Relaxed structures from a DFT study of Se on N's site in Si3N4 (P63/m); 2c (on the threefold axis) N site

They can include metastable forms, forms that only their symmetry keeps from distorting, and reference structures, such as a clean host or a free molecule. Many lattices were held, and may come from another functional.

A supercell with the defect (47 N, 1 Se and 36 Si atoms, charge -1), relaxed in r2SCAN:
84
Lattice="3.8027 -6.5864 5.8111 -7.6053 0 5.8111 -3.8027 -6.5864 -5.8111" pbc="T T T"
N -6.226 -6.41 -2.158
N -2.388 -4.462 -2.221
N -2.796 -8.803 -2.149
Si -1.44 -7.712 -2.082
N -1.005 -11.141 -0.75
Si -1.588 -4.975 -0.757
Si -3.64 -9.325 -0.72
N -5.216 -8.594 -0.734
N -9.009 -6.809 -0.731
N -1.689 -6.669 -0.745
Si -6.209 -5.453 -0.718
N -4.81 -4.422 -0.734
N -1.358 -1.942 -0.74
Si -0.205 -10.74 0.728
N -7.602 -8.771 0.73
N -2.908 -8.824 0.726
Se -0.23 -8.582 0.74
Si -6.001 -8.104 0.735
Si -2.852 -6.991 0.727
N -6.263 -6.389 0.735
N -2.345 -4.427 0.724
Si -4.004 -3.917 0.718
N -3.814 -2.194 0.718
Si -2.215 -1.55 0.72
Si -8.975 -7.729 0.754
Si -2.451 -12.074 2.191
Si -5.422 -11.673 2.179
N -0.998 -11.148 2.206
N -3.824 -11.035 2.188
Si -3.635 -9.327 2.173
N -5.218 -8.599 2.207
N -9.033 -6.801 2.226
N -1.693 -6.678 2.198
Si -6.206 -5.443 2.177
Si 1.404 -5.4 2.182
Si -9.173 -5.077 2.195
Si -1.59 -4.985 2.203
N -7.584 -4.4 2.182
N -4.813 -4.406 2.176
N 0.021 -4.377 2.18
Si -7.341 -2.696 2.189
Si 0.222 -2.66 2.191
N -1.361 -1.952 2.18
Si -1.438 -7.71 3.54
N -6.226 -11.196 3.642
Si -0.22 -10.476 3.617
N -7.63 -8.761 3.647
N -2.755 -8.844 3.588
Si -6.028 -8.104 3.649
Si 1.583 -8.118 3.612
N -6.189 -6.373 3.643
N 1.361 -6.398 3.596
Si -4.011 -3.877 3.623
N -6.55 -2.196 3.644
N -3.809 -2.176 3.595
Si -2.217 -1.536 3.633
Si -5.179 -1.153 3.626
Si -7.817 -10.484 3.653
N -0.028 -8.755 3.654
N -2.41 -4.495 3.659
Si -5.367 -11.679 5.073
N -3.787 -10.994 5.08
Si -3.539 -9.291 5.056
N -5.075 -8.508 5.053
N -1.478 -6.804 5.054
Si 1.345 -5.486 5.069
Si -6.193 -5.39 5.073
Si -1.627 -5.08 5.08
N -7.579 -4.37 5.077
N -4.808 -4.364 5.071
N -0.023 -4.446 5.079
Si -7.38 -2.652 5.09
N -6.194 -11.302 6.532
N -2.757 -8.8 6.527
Si -5.777 -7.988 6.534
Si -1.387 -7.744 6.508
N 1.37 -6.415 6.535
N -6.039 -6.288 6.529
N -2.446 -4.627 6.543
Si -4.013 -3.892 6.543
N -6.581 -2.158 6.548
N -5.066 -8.494 8.013
N -1.448 -6.805 7.976
N -4.81 -4.377 8.009

A supercell with the defect (119 N, 1 Se and 90 Si atoms, charge -1), relaxed in r2SCAN:
210
Lattice="0 -13.1728 0 -11.408 -6.5864 0 0 0 -14.5277" pbc="T T T"
N -9.993 -17.892 -13.801
N -6.564 -15.381 -13.801
Si -9.584 -14.575 -13.801
Si -5.183 -14.34 -13.801
N -2.43 -12.998 -13.801
N -9.837 -12.872 -13.801
N -6.247 -11.224 -13.801
Si -0.203 -10.738 -13.801
Si -7.81 -10.48 -13.801
N -7.594 -8.773 -13.801
N -2.908 -8.828 -13.801
N -10.382 -8.737 -13.801
Se -0.232 -8.581 -13.801
Si -5.994 -8.101 -13.801
Si -8.966 -7.734 -13.801
Si -2.844 -6.995 -13.801
N -6.255 -6.385 -13.801
N -2.336 -4.434 -13.801
Si -3.993 -3.923 -13.801
N -3.808 -2.199 -13.801
Si -2.212 -1.545 -13.801
Si -6.199 -5.443 -12.352
Si -9.165 -18.259 -12.333
Si -7.345 -15.868 -12.329
N -8.881 -15.09 -12.314
N -5.244 -13.396 -12.347
Si -2.451 -12.071 -12.335
Si -9.995 -11.978 -12.34
Si -5.42 -11.677 -12.345
N -0.999 -11.142 -12.319
N -11.379 -10.956 -12.336
N -3.825 -11.032 -12.332
N -8.611 -10.947 -12.331
Si -3.635 -9.324 -12.35
Si -11.185 -9.238 -12.346
N -5.22 -8.602 -12.326
N -8.997 -6.805 -12.33
N -1.684 -6.68 -12.322
Si -1.583 -4.986 -12.318
N -7.583 -4.4 -12.335
N -4.806 -4.408 -12.344
N -1.36 -1.947 -12.34
Si -1.441 -7.711 -10.973
N -10.018 -17.768 -10.898
N -6.551 -15.377 -10.871
N -3.806 -15.355 -10.893
Si -9.826 -14.688 -10.902
Si -5.181 -14.325 -10.886
N -10.002 -12.957 -10.904
N -2.433 -12.991 -10.87
N -6.24 -11.213 -10.887
Si -7.809 -10.483 -10.879
Si -0.216 -10.495 -10.901
N -10.388 -8.751 -10.884
N -7.606 -8.774 -10.856
N -2.793 -8.813 -10.912
N -0.022 -8.767 -10.875
Si -6.016 -8.107 -10.884
Si -8.984 -7.742 -10.88
N -6.182 -6.381 -10.891
N -2.397 -4.485 -10.858
Si -4.011 -3.892 -10.887
Si -2.209 -1.532 -10.884
N -1.443 -6.788 -9.464
Si -9.197 -18.23 -9.44
Si -7.395 -15.847 -9.437
N -8.98 -15.137 -9.446
N -5.222 -13.377 -9.435
Si -10.029 -12.017 -9.443
Si -2.426 -12.022 -9.439
Si -5.397 -11.654 -9.437
N -11.405 -10.976 -9.431
N -8.626 -10.995 -9.436
N -3.807 -10.982 -9.431
N -1.017 -11.009 -9.443
Si -11.197 -9.261 -9.437
Si -3.589 -9.267 -9.448
N -5.174 -8.558 -9.435
N -9.018 -6.782 -9.434
Si -6.219 -5.429 -9.443
Si -1.596 -5.059 -9.442
N -7.603 -4.39 -9.434
N -4.816 -4.412 -9.438
N -1.365 -1.958 -9.43
N -10.035 -17.779 -7.989
N -3.802 -15.366 -7.988
N -6.589 -15.346 -7.985
Si -9.821 -14.693 -7.993
Si -5.186 -14.328 -7.987
N -10 -12.968 -7.991
N -2.397 -12.966 -7.983
N -6.235 -11.2 -7.987
Si -7.819 -10.495 -7.986
Si -0.216 -10.492 -7.993
N -10.385 -8.76 -7.986
N -7.605 -8.778 -7.981
N -2.783 -8.766 -7.993
N -0.005 -8.777 -7.99
Si -6.011 -8.104 -7.988
Si -8.987 -7.736 -7.986
Si -1.388 -7.733 -8.008
N -6.195 -6.379 -7.989
N -2.426 -4.612 -7.982
Si -4.008 -3.912 -7.988
Si -2.21 -1.515 -7.987
Si -9.2 -18.232 -6.537
N -7.607 -17.561 -6.538
Si -7.4 -15.844 -6.537
N -8.985 -15.141 -6.537
N -5.215 -13.376 -6.537
Si -10.03 -12.019 -6.537
Si -2.423 -12.013 -6.537
Si -5.395 -11.65 -6.537
N -8.627 -10.998 -6.537
N -3.805 -10.974 -6.538
N -1.02 -10.995 -6.537
Si -11.197 -9.262 -6.537
Si -3.588 -9.258 -6.537
N -5.173 -8.553 -6.537
N -9.018 -6.784 -6.537
N -1.413 -6.795 -6.537
Si -6.224 -5.428 -6.537
Si -1.592 -5.072 -6.537
N -4.822 -4.408 -6.537
N 0 -4.391 -6.538
N -1.372 -1.966 -6.537
N -10.035 -17.779 -5.086
N -3.802 -15.366 -5.086
N -6.589 -15.346 -5.09
Si -9.821 -14.693 -5.082
Si -5.186 -14.328 -5.087
N -10 -12.968 -5.084
N -2.397 -12.966 -5.092
N -6.235 -11.2 -5.088
Si -7.819 -10.495 -5.088
Si -0.216 -10.492 -5.082
N -10.385 -8.76 -5.089
N -7.605 -8.778 -5.093
N -2.783 -8.766 -5.082
N -0.005 -8.777 -5.084
Si -6.011 -8.104 -5.087
Si -8.987 -7.736 -5.088
Si -1.388 -7.733 -5.067
N -6.195 -6.379 -5.086
N -2.425 -4.612 -5.093
Si -4.008 -3.912 -5.087
Si -2.21 -1.515 -5.088
Si -9.197 -18.23 -3.635
Si -7.395 -15.847 -3.637
N -8.98 -15.137 -3.629
N -5.222 -13.377 -3.64
Si -10.029 -12.017 -3.632
Si -2.426 -12.022 -3.636
Si -5.397 -11.654 -3.637
N -11.405 -10.976 -3.645
N -8.626 -10.995 -3.639
N -3.807 -10.982 -3.644
N -1.017 -11.009 -3.631
Si -11.197 -9.261 -3.638
Si -3.589 -9.267 -3.627
N -5.174 -8.558 -3.64
N -9.018 -6.782 -3.64
N -1.443 -6.788 -3.61
Si -6.219 -5.429 -3.632
Si -1.596 -5.059 -3.633
N -7.603 -4.39 -3.641
N -4.816 -4.412 -3.636
N -1.365 -1.958 -3.645
N -10.018 -17.768 -2.177
N -6.551 -15.377 -2.203
N -3.806 -15.355 -2.182
Si -9.826 -14.688 -2.172
Si -5.181 -14.325 -2.189
N -10.002 -12.957 -2.171
N -2.433 -12.991 -2.205
N -6.24 -11.213 -2.188
Si -7.809 -10.483 -2.195
Si -0.216 -10.495 -2.174
N -10.388 -8.751 -2.191
N -7.606 -8.774 -2.218
N -2.793 -8.813 -2.162
N -0.022 -8.767 -2.199
Si -6.017 -8.107 -2.19
Si -8.984 -7.742 -2.195
N -6.182 -6.381 -2.183
N -2.396 -4.485 -2.216
Si -4.011 -3.892 -2.187
Si -2.209 -1.532 -2.191
Si -1.441 -7.711 -2.101
N -8.881 -15.09 -0.76
N -0.999 -11.142 -0.755
N -1.684 -6.68 -0.752
Si -1.583 -4.986 -0.757
Si -9.165 -18.259 -0.742
Si -7.345 -15.868 -0.745
N -5.244 -13.396 -0.728
Si -2.451 -12.071 -0.74
Si -9.995 -11.978 -0.735
Si -5.42 -11.677 -0.729
N -11.379 -10.956 -0.739
N -3.825 -11.032 -0.743
N -8.611 -10.947 -0.743
Si -3.635 -9.324 -0.725
Si -11.185 -9.238 -0.729
N -5.22 -8.602 -0.749
N -8.997 -6.805 -0.745
Si -6.199 -5.443 -0.723
N -7.583 -4.4 -0.739
N -4.806 -4.408 -0.731
N -1.36 -1.947 -0.735

A supercell with the defect (47 N, 1 Se and 36 Si atoms, charge -1), relaxed in HSE06:
84
Lattice="3.7991 -6.5802 5.8041 -7.5982 0 5.8041 -3.7991 -6.5802 -5.8041" pbc="T T T"
N -6.218 -6.403 -2.155
N -2.386 -4.453 -2.218
N -2.789 -8.792 -2.146
Si -1.435 -7.701 -2.077
Si -1.586 -4.965 -0.756
N -1.003 -11.126 -0.748
Si -3.631 -9.312 -0.718
N -5.206 -8.582 -0.733
N -8.998 -6.798 -0.729
N -1.689 -6.658 -0.743
Si -6.203 -5.446 -0.717
N -4.805 -4.416 -0.734
N -1.354 -1.941 -0.739
Si -0.204 -10.723 0.728
N -7.59 -8.759 0.73
N -2.901 -8.809 0.726
Se -0.234 -8.564 0.74
Si -5.989 -8.093 0.735
Si -2.849 -6.977 0.726
N -6.255 -6.38 0.735
N -2.342 -4.42 0.724
Si -4.001 -3.912 0.718
N -3.809 -2.191 0.717
Si -2.211 -1.55 0.719
Si -8.961 -7.717 0.755
Si -2.448 -12.061 2.189
Si -5.415 -11.656 2.177
N -0.998 -11.133 2.203
N -3.818 -11.02 2.186
Si -3.627 -9.314 2.171
N -5.209 -8.586 2.207
N -9.021 -6.79 2.225
N -1.693 -6.667 2.195
Si -6.2 -5.436 2.176
Si 1.405 -5.393 2.18
Si -9.163 -5.067 2.193
Si -1.587 -4.975 2.202
N -7.575 -4.393 2.181
N -4.808 -4.4 2.175
N 0.023 -4.371 2.178
Si -7.33 -2.691 2.187
Si 0.227 -2.657 2.188
N -1.357 -1.95 2.178
Si -1.433 -7.698 3.535
N -6.219 -11.181 3.639
Si -0.221 -10.462 3.613
N -2.749 -8.832 3.586
N -7.621 -8.749 3.645
N -0.027 -8.743 3.649
Si -6.02 -8.095 3.647
Si 1.583 -8.111 3.608
N -6.181 -6.365 3.641
N 1.364 -6.392 3.592
Si -4.007 -3.869 3.62
N -6.54 -2.19 3.64
N -3.803 -2.171 3.591
Si -2.211 -1.535 3.628
Si -5.171 -1.147 3.622
Si -7.809 -10.469 3.65
N -2.405 -4.485 3.656
N -5.069 -8.5 5.049
N -1.472 -6.793 5.047
Si -5.36 -11.663 5.068
N -3.781 -10.981 5.075
Si -3.532 -9.279 5.051
Si 1.346 -5.48 5.063
Si -6.185 -5.383 5.068
Si -1.622 -5.07 5.075
N -7.57 -4.364 5.072
N -4.802 -4.356 5.066
N -0.019 -4.439 5.074
Si -7.369 -2.649 5.085
N -6.188 -11.286 6.526
N -2.751 -8.787 6.52
Si -5.771 -7.981 6.527
Si -1.381 -7.732 6.5
N 1.372 -6.409 6.527
N -6.029 -6.281 6.522
N -2.442 -4.619 6.536
Si -4.007 -3.884 6.536
N -6.57 -2.153 6.541
N -5.06 -8.487 8.004
N -1.443 -6.794 7.967
N -4.804 -4.368 8.001

A supercell with the defect (47 N, 1 Se and 36 Si atoms, charge -1), relaxed in PBEsol:
84
Lattice="3.8129 -6.6042 5.8211 -7.6259 0 5.8211 -3.8129 -6.6042 -5.8211" pbc="T T T"
N -2.785 -8.829 -2.152
N -6.245 -6.436 -2.162
N -2.397 -4.452 -2.226
Si -1.435 -7.72 -2.081
N -1.014 -11.169 -0.751
Si -1.595 -4.974 -0.759
Si -3.631 -9.349 -0.72
N -5.213 -8.618 -0.735
N -9.031 -6.813 -0.73
N -1.708 -6.675 -0.743
Si -6.232 -5.475 -0.72
N -4.828 -4.439 -0.736
N -1.35 -1.955 -0.742
Si -0.215 -10.747 0.73
N -7.615 -8.79 0.731
N -2.895 -8.836 0.728
Se -0.259 -8.574 0.743
Si -6.004 -8.132 0.737
Si -2.883 -6.986 0.729
N -6.284 -6.413 0.738
N -2.356 -4.427 0.726
Si -4.026 -3.927 0.72
N -3.822 -2.2 0.721
Si -2.213 -1.569 0.722
Si -8.986 -7.736 0.758
Si -2.461 -12.114 2.194
Si -5.437 -11.688 2.184
N -1.007 -11.177 2.21
N -3.83 -11.061 2.192
Si -3.627 -9.35 2.177
N -5.218 -8.624 2.214
N -9.054 -6.806 2.233
N -1.711 -6.685 2.198
Si -6.229 -5.465 2.184
Si 1.407 -5.424 2.186
Si -9.2 -5.075 2.2
Si -1.595 -4.985 2.209
N -7.601 -4.41 2.187
N -4.832 -4.422 2.182
N 0.025 -4.391 2.183
Si -7.346 -2.703 2.193
Si 0.241 -2.671 2.194
N -1.351 -1.965 2.184
Si -1.432 -7.718 3.544
N -6.247 -11.211 3.649
Si -0.233 -10.498 3.623
N -2.745 -8.867 3.596
Si 1.593 -8.155 3.618
N 1.364 -6.427 3.602
Si -4.031 -3.881 3.63
N -3.816 -2.178 3.6
Si -2.214 -1.551 3.638
Si -5.183 -1.142 3.632
Si -7.847 -10.504 3.662
N -7.649 -8.779 3.653
N -0.028 -8.774 3.665
Si -6.039 -8.135 3.658
N -6.208 -6.399 3.652
N -2.416 -4.487 3.667
N -6.553 -2.199 3.651
Si -5.384 -11.694 5.083
N -3.793 -11.022 5.09
Si -3.534 -9.316 5.066
N -5.083 -8.542 5.063
N -1.477 -6.81 5.061
Si 1.347 -5.51 5.078
Si -6.212 -5.412 5.084
Si -1.63 -5.08 5.09
N -0.018 -4.456 5.089
N -7.597 -4.382 5.087
N -4.828 -4.374 5.081
Si -7.383 -2.661 5.1
N -6.215 -11.31 6.545
N -2.75 -8.819 6.539
Si -5.799 -8.026 6.546
Si -1.379 -7.752 6.519
N 1.373 -6.444 6.546
N -6.05 -6.315 6.541
N -2.455 -4.626 6.554
Si -4.031 -3.896 6.555
N -6.581 -2.162 6.56
N -5.073 -8.527 8.027
N -1.446 -6.809 7.99
N -4.829 -4.386 8.024
